At the PBEsol level, ordered NiSb0.25P0.25As0.5 in Pmm2 (SL with (m, n) = (1, 1)) shows an electronic density of states near the Fermi level (within about 0.4 eV) of 0.558 states/eV per atom.
At the SCAN level, Li2S2V in Fmm2 shows an electronic density of states near the Fermi level (within about 0.4 eV) of 0.323 states/eV per atom, a spin polarization P close to the Fermi level of 40.43 % and a maximum local spin moment of 1.784 μ_B.
In the lab, AuSn4 (Aea2) shows a formation enthalpy of -39.5 kJ/mol (by solution calorimetry). According to PBE, eta-AuSn4 in Ccce has a formation energy per atom of -0.07 eV atom⁻¹.
At the PET-OMat-S (machine-learned potential) level, ordered PtNiGe0.5Si1.5 in Pm shows an atomic volume of 14.1 A^3/atom.
As measured, LiNbO3 (R3c) has a volume of 10.62 Å³/atom (293 K, diffraction). At the MACE-MPA-0 (machine-learned potential) level, trigonal LiNbO3 shows an atomic volume of 11.2 A^3/atom.
According to PW91, NbO4Y in P2_1 (remark: doubtful: it includes the strain energy of another functional's geometry) has a formation energy per atom of -3.12 eV atom⁻¹.
Experimentally, CdSe (P63mc) has a volume of 28.05 Å³/atom (diffraction). According to LDA, wurtzite CdSe in P63mc has an atomic volume of 27.3 A^3/atom.
According to PBE, YScO3 in P3m1 (1 + 1 superlattice) has a CBM effective mass of 0.98 mₑ.
According to optB88-vdW, CGaY3 in Pm-3m has an atomic volume of 22.8 A^3/atom.
At the PBEsol level, GdO3Y in P3m1 shows a volumetric mass density of 7.203 g/cm^3, a mean nearest-neighbor separation of 2.278 angstrom, an a of 3.671 angstrom, a c-axis lattice parameter of 5.809 angstrom and an Y–neighbour distance averaged over the 7 closest atoms of 2.366 angstrom.
At the r2SCAN+D3(BJ) level, a 2D slab of ordered In0.5Ga0.5Se (bilayer, one layer rotated by 180°, Se directly above Se) shows a calculated Eg (direct) of 1.617 eV.
According to PBE+D3(BJ), BiLiS2 in P4/mmm has an atomic volume of 21.0 A^3/atom.
At the SevenNet-l3i5 (machine-learned potential) level, CoRuSiZn in F-43m shows a formation energy per atom of -0.31 eV atom⁻¹.
At the LDA level, a 2D slab of MoTe2 (bilayer, 0° twist, Te atop Te) shows an ionization potential (IP) of 5.07 eV.
At the PBEsol level, Co2Pt3Ni3 in Pmmm shows a volumetric mass density of 14.84 g/cm^3, a mean nearest-neighbor separation of 2.542 angstrom, an a of 3.605 angstrom, a b-axis length of 3.697 angstrom, a c-axis lattice parameter of 7.383 angstrom and a Co–neighbour distance averaged over the 12 closest atoms of 2.592 angstrom.
According to PBE, Cu3Ir2Ni3 in P2/m (SL with (m, n) = (1, 1)) has an electronic density of states near the Fermi level (within about 0.4 eV) of 1.244 states/eV per atom.